Calculated properties

Within r2SCAN meta-GGA, HfN<sub>2</sub>Ti (#194) is found to have a B<sub>0</sub> of 266 GPa. BiTi2O2 (I4/mmm) was studied in r2SCAN meta-GGA, where its B<sub>0</sub> equals 88 GPa. Within r2SCAN meta-GGA, MgPd<sub>4</sub> (#87) is found to have a B<sub>0</sub> of 151 GPa. Within r2SCAN meta-GGA, Cu<sub>2</sub>SSe<sub>2</sub>Si (#36) is found to have a B<sub>0</sub> of 77 GPa. Heusler AlPd<sub>2</sub>Sc (#225) was studied in r2SCAN meta-GGA, where its B<sub>0</sub> equals 143 GPa. When BaFeO3 (Pm-3m) is measured, the bulk modulus is 120 GPa (powder X-ray diffraction in a diamond-anvil cell to 50 GPa). hexagonal BaFeO<sub>3</sub> was studied in r2SCAN meta-GGA, where its B<sub>0</sub> equals 143 GPa. Within r2SCAN meta-GGA, MnScSi (#189) is found to have a B<sub>0</sub> of 97 GPa. Within r2SCAN meta-GGA, B<sub>6</sub>Cr<sub>5</sub> (#65) is found to have a B<sub>0</sub> of 253 GPa. Within r2SCAN meta-GGA, Ca<sub>4</sub>Rh<sub>3</sub> (#15) is found to have a B<sub>0</sub> of 46 GPa. ZnMnO3 (R-3) was studied in r²SCAN+rVV10, where its B<sub>0</sub> equals 202 GPa. N<sub>3</sub>TaTh (#62) was studied in r2SCAN meta-GGA, where its B<sub>0</sub> equals 257 GPa. Within r²SCAN+rVV10, LaOSn (#129) is found to have a B<sub>0</sub> of 70 GPa. Within r2SCAN meta-GGA, diniobium carbide (#164) is found to have a B<sub>0</sub> of 231 GPa. AlCCo<sub>2</sub>La<sub>2</sub> (#71) was studied in r2SCAN meta-GGA, where its B<sub>0</sub> equals 87 GPa. Ga<sub>3</sub>Y (#194) was studied in r2SCAN meta-GGA, where its B<sub>0</sub> equals 78 GPa. Within r2SCAN meta-GGA, NOTi<sub>3</sub> (#44) is found to have a B<sub>0</sub> of 205 GPa. Al<sub>2</sub>C<sub>2</sub>TaTi<sub>3</sub> (#156) was studied in r2SCAN meta-GGA, where its B<sub>0</sub> equals 162 GPa. Cl<sub>2</sub>DyH (#11) was studied in r²SCAN+rVV10, where its B<sub>0</sub> equals 25 GPa. CdAlSbSe (Pmn21) was studied in r²SCAN+rVV10, where its B<sub>0</sub> equals 53 GPa. FeMnO<sub>5</sub>Y (#55) was studied in r²SCAN+U, where its B<sub>0</sub> equals 183 GPa. AlB<sub>4</sub>Sc<sub>3</sub> (#47) was studied in r2SCAN meta-GGA, where its B<sub>0</sub> equals 146 GPa. Within r²SCAN+U, LuWO4 (P-1) is found to have a B<sub>0</sub> of 167 GPa. As<sub>4</sub>HfY<sub>3</sub> (#65) was studied in r2SCAN meta-GGA, where its B<sub>0</sub> equals 94 GPa. BeGeLu (#187) was studied in r2SCAN meta-GGA, where its B<sub>0</sub> equals 100 GPa. Within r2SCAN meta-GGA, AsSb<sub>2</sub>Sc<sub>3</sub> (#71) is found to have a B<sub>0</sub> of 76 GPa. Within r2SCAN meta-GGA, half-Heusler NbRuSb (F-43m) is found to have a B<sub>0</sub> of 182 GPa. Within r²SCAN+rVV10, Bi<sub>2</sub>O<sub>2</sub>S<sub>3</sub>Sr<sub>2</sub> (#12) is found to have a B<sub>0</sub> of 53 GPa. Within r²SCAN+rVV10, Ag<sub>2</sub>MgSe<sub>4</sub>Si (#82) is found to have a B<sub>0</sub> of 55 GPa. Within r2SCAN meta-GGA, Mo2CoBe3 (P63/mmc) is found to have a B<sub>0</sub> of 213 GPa. BeCu<sub>8</sub> (#139) was studied in r2SCAN meta-GGA, where its B<sub>0</sub> equals 162 GPa. Within r²SCAN+rVV10, LaLuAl4 (F-43m) is found to have a B<sub>0</sub> of 78 GPa. Within r²SCAN+rVV10, chalcopyrite As<sub>2</sub>MgSn is found to have a B<sub>0</sub> of 55 GPa.